First-principles data

Calculations on AuIn7Ga8Al16O48 [P2] with HSE06 yield a V/N of 11.6 Å3/atom.
Calculations on Au2Ir4Sc5K [P4/mmm] with PBEsol yield a shear modulus of elasticity of 48 GPa and an elastic modulus of 127 GPa.
With r2SCAN, we obtain for IrLaSi3 [I4mm] a bulk elastic modulus of 130 GPa.
With the study of adsorption in HSE06+D4 (starting from r2SCAN's structures), we obtain for the (001) face of AlPdF5 [C2/c] a ΔE_ads(CO) at the HSE06-D4 level of -1.00 eV.
Calculations on NbScC2 [R-3m] with r2SCAN yield a shear modulus of elasticity of 175 GPa and an elastic modulus of 421 GPa.
Calculations on CdLi4Ge2TeSe6 [Cc] with HSE06 yield a calculated band gap of 2.52 eV.
Calculations on H in an interstitial position in wurtzite BP [P63mc] with r2SCAN, against HSE06's band edges yield a depth of the donor charge transition level from the CBM of 0.97 eV, a defect acceptor level above the valence band edge of 0.78 eV, an energy separation between the deepest defect level and the nearest band edge of 0.78 eV and a ΔE_form(H_i, q = +1) at the VBM of 2.76 eV.
With r2SCAN, we obtain for FeZr3Sb3 [Cmc21] a total magnetic moment per atom of 0.00 μB per atom.
Calculations on ReMoB4 [P-6m2] with r2SCAN yield a density ρ of 9.71 g/cm³, an energy relative to competing phases of 57 meV per atom, a cohesive energy per atom of 6.72 eV/atom and a density of states at the Fermi level of 0.28 per eV per atom.
With HSE06, we obtain for Bi4HfBa4 [P-43n] a calculated smallest direct band-gap energy E_g,dir of 1.43 eV and a bandgap calculated with spin–orbit coupling (SOC) of 0.97 eV.
With r2SCAN, we obtain for CuLu3SiS7 [P63] a V/N of 19.4 Å3/atom.
When EuF2 (Fm-3m) is measured, the formation enthalpy is -1188 kJ/mol (298 K, Knudsen effusion with gas dissociation energy). Calculations on cotunnite-type EuF2 with r2SCAN yield an enthalpy of formation of -4.08 eV/atom.